Within HSE06, barium cerium oxide (BaCe2O4) in Cmcm is found to have a maximum local spin moment of 0.970 μB.

PbMg2ZnTe4 in Pmm2 was studied in HSE06, where its theoretical density equals 4.877 g/cm^3, its mean NN distance equals 2.771 Å, its cell parameter a equals 4.535 Å, its b-axis lattice constant equals 9.674 Å, its unit-cell parameter c equals 6.454 Å and its average distance from the Pb site to its 4 nearest neighbors equals 3.129 Å.

Ag4Mg5In in P4/mmm was studied in SCAN+rVV10, where its ΔHf equals -0.27 eV atom⁻¹.

ordered In0.625Ga0.375Sb0.5As0.5 in R3m was studied in PET-MAD-S 1.6 (machine-learned potential), where its Voigt–Reuss–Hill shear modulus equals 25.11 GPa, its Hill-averaged Young's modulus equals 64.43 GPa, its single-crystal elastic constant C11 equals 84.26 GPa, its single-crystal elastic constant C12 equals 31.18 GPa, its single-crystal elastic constant C13 equals 28.64 GPa and its single-crystal elastic constant C33 equals 101.4 GPa.

Within PBEsol, La2STeH2 in P-3m1 is found to have a V/N of 19.5 Å³/atom.

Within PBEsol+DMFT, the Mg-Sc-Ti-Co compound MgScTi4Co6 in I4/mmm (under 5 GPa pressure) is found to have a largest local d moment surviving at long times in the paramagnet of 0.311 μB, a max. d-shell μ_inst of 1.618 μB and an effective mass enhancement of 1.441.

Within r²SCAN, U2SbN2 in P-3m1 is found to have a DOS near EF (about ±0.2 eV) of 0.744 states/eV per atom, a spin polarisation of the electronic states near the Fermi level of 75.99 % and a maximum local spin moment of 1.401 μB.

MgTiRh4Zn2 in P4/mmm was studied in PBEsol, where its V/N equals 13.7 Å³/atom.

Within PBEsol, monoclinic ZrO2 ([100], [010] shear strain component = +4.5%) (remark: doubtful) is found to have an average electron effective mass of 1.46 mₑ.

Within r²SCAN, the Mg-Zr-Pd compound MgZrPd in P-62m is found to have a ΔHf of -0.47 eV atom⁻¹.

Within DD-r2SCANH, CuCNS in P6_3mc (under uniaxial strain of -1.5% in the [11-20] direction) is found to have a calculated lowest direct bandgap of 4.197 eV. Experiment gives CuCNS (rhombohedral beta-CuCNS, R3m) a smallest direct gap of 3.84 eV (film, UV-vis absorption).

MnAl2Ge in Cmcm (spins ferromagnetic) was studied in r²SCAN (remark: doubtful), where its ΔHf equals -0.08 eV atom⁻¹.

potassium iron selenide (KFeSe2) in C2/c ((001) in-plane biaxial strain of -1.5%) was studied in r²SCAN, where its maximum distance from K to its first-shell neighbors equals 3.530 Å and its strain along the (001) plane normal equals 0.532 %.

yttrium indium oxide (Y2In4O9) in Cm ((001) in-plane biaxial strain of +2%) was studied in PBEsol, where its energy difference ΔE with respect to the unstrained lattice equals 8.147 meV/atom and its direction-averaged in-plane stress σip (positive for tension) equals 5.229 GPa.

Within rVV10, C5H10N2Te2 in C2/c (under 6 GPa pressure) is found to have a V/N of 8.7 Å³/atom.

the Hf-Rh-Sn compound Hf6RhSn2 in P-62m was studied in r2SCAN+rVV10 (remark: doubtful: it includes the strain energy of another functional's geometry), where its ΔHf equals -0.51 eV atom⁻¹.